First-principles data

Compound	Symmetry	System	Functional	Remark	Computed band-gap energy [eV]	experiment
PbFBr	-	two-dimensional crystal, constrained to the PbFI lattice	HSE06	-	3.99	-
tetragonal BeCdSiO₄	I4̄, no. 82	constrained to the BeCdGeO₄ lattice	TM	-	2.73	-
tetragonal FePd₂Ni₅	I4/mmm, no. 139	pressure: 6 GPa	PBEsol+DMFT	-	0.00	-
trigonal Mg₃Cd₃S₄Se₂	P3m1, no. 156	-	HSE06	-	2.36	-
orthorhombic Hf₄Ni	Ibam, no. 72	-	r2SCAN	-	0.00	-
rhombohedral AlCuS₂	R3̄m, no. 166	constrained to the ScCuS₂ lattice	mBEEF	-	2.20	unstrained AlCuS2 (I-42d): band gap 3.5 eV (optical absorption and thermoreflectance)
rhombohedral BiMnO₃	R3m, no. 160	-	r2SCAN	-	0.00	BiMnO3 (monoclinic distorted perovskite, C2/c): band gap 0.9 eV (powder, soft X-ray emission and absorption)
hexagonal BaAl₂Ga₂O₇	P6₃/m, no. 176	pressure: 4.5 GPa	HSEsol	-	6.06	-
moganite (SiO₂)	C2/c, no. 15	(010)-plane biaxial strain: +1.6%, cell clamped out of plane	HSE06	-	7.66	unstrained SiO2 (quartz, P3121): band gap 9.0 eV (approximate)
monoclinic Cd₂SnGeP₃As	Pc, no. 7	-	OFR2	-	0.00	-
triclinic C₁₂H₁₀Cl₂HgN₂O₄	P1̄, no. 2	-	HSE06+D3	-	3.68	-
Cu4FeSi2S7	C2	-	r2SCAN	not the ground state	0.76	-
orthorhombic Ti₂Ru₇	Fmmm, no. 69	-	optB88-vdW	-	0.00	-
MgLiCuGeSTe3	P1	-	PBEsol	-	0.59	-
C18H8N4O2	C2/m	at 6 GPa	B1WC	-	2.28	-
monoclinic Au₂Al₂GeO₆	C2/m, no. 12	-	HSE06	-	1.94	-